First-principles data

Task: estimate the DFT (r2SCAN) result for FeAsP [Pmn21].
Answer: calculated least direct gap 0.79 eV

Q: What does r2SCAN+rVV10 give for monoclinic CdCa₂BaCl₈ [P2/m, No. 10]?
A: The calculated least direct gap is 4.70 eV.

Task: estimate the hybrid DFT (HSE06) result for monoclinic MnSeO₃ [P2₁/c, No. 14].
Answer: calculated least direct gap 4.34 eV

Task: estimate the GW (G₀W₀@r2SCAN) result for orthorhombic Ti₂CaO₅ [Pmmn, No. 59].
Answer: calculated least direct gap 5.56 eV, quasiparticle weight at valence top 0.75 and quasiparticle weight at conduction bottom 0.76

Task: estimate the hybrid DFT (HSE06) result for trigonal MnBiLiF₆ [P-31c, No. 163].
Answer: calculated least direct gap 5.07 eV and calculated band gap with spin-orbit coupling 3.91 eV

Q: What does DFT (r2SCAN) give for monoclinic Cr₄BiRbO₁₄ [P2₁/c, No. 14]?
A: The calculated least direct gap is 2.48 eV and the calculated band gap with spin-orbit coupling is 2.39 eV.

Task: estimate the hybrid DFT (HSE06) result for orthorhombic HgSe [Pmmn, No. 59].
Answer: calculated least direct gap 0.45 eV, calculated band gap with spin-orbit coupling 0.40 eV and calculated least direct gap with spin-orbit coupling 0.40 eV
Experiment gives HgSe (F-43m) a band gap of 0.0 eV (zero-gap material).

Task: estimate the hybrid DFT (HSE06) result for triclinic Cu₃MnSe₄O₁₂ [P-1, No. 2].
Answer: calculated least direct gap 2.07 eV

Q: What does r2SCAN+U give for monoclinic CeCs₄F₇ [C2/m, No. 12]?
A: The calculated least direct gap is 2.21 eV.

Q: What does hybrid DFT (HSE06) give for monoclinic Sn₂Co₂BaO₇ [C2/m, No. 12]?
A: The calculated least direct gap is 2.23 eV and the calculated band gap with spin-orbit coupling is 2.21 eV.

Q: What does hybrid DFT (HSE06) give for orthorhombic FeRb₂GeF₆ [Immm, No. 71]?
A: The calculated least direct gap is 4.03 eV.

Q: What does hybrid DFT (HSE06) give for trigonal ordered LiVSe₁.₅S₀.₅ [P3m1, No. 156]?
A: The calculated least direct gap is 1.36 eV.

Task: estimate the hybrid DFT (HSE06) result for orthorhombic TaC₂H₆SeCl₅ [Cmc2₁, No. 36].
Answer: calculated least direct gap 3.23 eV, calculated band gap with spin-orbit coupling 3.14 eV and calculated least direct gap with spin-orbit coupling 3.14 eV

Task: estimate the hybrid DFT (HSE06) result for triclinic C₆H₁₄N₂O₁₀ [P-1, No. 2].
Answer: calculated least direct gap 4.38 eV and calculated band gap with spin-orbit coupling 4.27 eV

Q: What does hybrid DFT (HSE06) give for rhombohedral AcFrPo₂ [R-3m, No. 166]?
A: The calculated least direct gap is 2.32 eV, the calculated band gap with spin-orbit coupling is 1.40 eV and the calculated least direct gap with spin-orbit coupling is 1.49 eV.

Task: estimate the DFT (r2SCAN) result for FrIrF6 [C2/m].
Answer: calculated least direct gap 0.48 eV and calculated band gap with spin-orbit coupling 0.46 eV

Q: What does r2SCAN+U give for monoclinic V₂YCaO₆ [P2₁, No. 4]?
A: The calculated least direct gap is 0.86 eV.

Q: What does hybrid DFT (HSE06) give for triclinic C₁₀H₉NO₂Se [P-1, No. 2]?
A: The calculated least direct gap is 3.33 eV and the calculated band gap with spin-orbit coupling is 3.28 eV.

Task: estimate the hybrid DFT (HSE06) result for hexagonal BiTeBr [P6₃mc, No. 186].
Answer: calculated least direct gap 1.71 eV, calculated band gap with spin-orbit coupling 0.61 eV and calculated least direct gap with spin-orbit coupling 0.63 eV
Measurements on BiTeBr (P3m1) find a smallest direct gap of 0.5 eV (295 K, absorption edge) and a band gap of 0.47 eV (295 K, indirect, absorption edge).

Task: estimate the hybrid DFT (HSE06) result for monoclinic AgTlTe₃ [C2/c, No. 15].
Answer: calculated least direct gap 1.27 eV, calculated band gap with spin-orbit coupling 0.79 eV and calculated least direct gap with spin-orbit coupling 1.17 eV

Q: What does hybrid DFT (HSE06) give for Ba2P7Br [P21/m]?
A: The calculated least direct gap is 2.54 eV and the calculated band gap with spin-orbit coupling is 2.17 eV.

Task: estimate the hybrid DFT (HSE06) result for triclinic VO(SO₄)·6H₂O [P-1, No. 2].
Answer: calculated least direct gap 4.49 eV

Q: What does r2SCAN+rVV10 give for trigonal RhCuRb₂Br₆ [P-3m1, No. 164]?
A: The calculated least direct gap is 0.48 eV.

Q: What does hybrid DFT (HSE06) give for double perovskite AlLiNa₂H₆?
A: The calculated least direct gap is 3.91 eV and the calculated band gap with spin-orbit coupling is 3.79 eV.

Task: estimate the hybrid DFT (HSE06) result for triclinic NaH₂As₃O₉ [P-1, No. 2].
Answer: calculated least direct gap 5.05 eV and calculated band gap with spin-orbit coupling 5.05 eV

Q: What does DFT (r2SCAN) give for monoclinic Cd₃GeSe₂F₆ [C2/m, No. 12]?
A: The calculated least direct gap is 2.56 eV.

Task: estimate the hybrid DFT (HSE06) result for rhombohedral NbAlBa₂O₆ [R-3m, No. 166].
Answer: calculated least direct gap 4.22 eV and calculated band gap with spin-orbit coupling 4.22 eV

Task: estimate the hybrid DFT (HSE06) result for monoclinic ordered Sr₀.₅Ca₂.₅P₂ [C2/m, No. 12].
Answer: calculated least direct gap 1.43 eV and calculated band gap with spin-orbit coupling 1.24 eV

Task: estimate the r2SCAN+rVV10 result for triclinic C₉H₉N₃O₄ [P-1, No. 2].
Answer: calculated least direct gap 4.14 eV

Task: estimate the hybrid DFT (HSE06) result for monoclinic Ba₃Si₂P₄ [C2/c, No. 15].
Answer: calculated least direct gap 1.07 eV and calculated band gap with spin-orbit coupling 1.08 eV

Q: What does hybrid DFT (HSE06) give for monoclinic TaLi₃O₄ [P2/c, No. 13]?
A: The calculated least direct gap is 6.32 eV, the calculated band gap with spin-orbit coupling is 6.20 eV and the calculated least direct gap with spin-orbit coupling is 6.29 eV.
When TaLi3O4 (alloy, Fm-3m) is measured, the smallest direct gap is 4.95 eV (diffuse reflectance) and the band gap is 4.65 eV.

Q: What does hybrid DFT (HSE06) give for orthorhombic SrSbO₂I [Cmcm, No. 63]?
A: The calculated least direct gap is 3.90 eV, the calculated band gap with spin-orbit coupling is 3.55 eV and the calculated least direct gap with spin-orbit coupling is 3.86 eV.